Relaxed structures from a DFT study of GaSb (F-43m) with Te on 6.25% of the Sb sites (1.1×10²¹ cm⁻³); periodic array of neutral dopants, at the undoped r2SCAN+rVV10 lattice

They can include metastable forms, forms that only their symmetry keeps from distorting, and reference structures, such as a clean host or a free molecule. Many lattices were held, and may come from another functional.

A doped cell (Ga16Sb15Te), relaxed in r2SCAN on the undoped crystal's lattice:
{"group": "I-43m", "cell": {"a": 12.209}, "sites": [["Ga", "8c", 0.1292, 0.1292, 0.8708], ["Ga", "24g", 0.1242, 0.3751, 0.6249], ["Sb", "6b", 0, 0, 0.5], ["Sb", "24g", 0.0017, 0.2505, 0.2505], ["Te", "2a", 0, 0, 0]]}
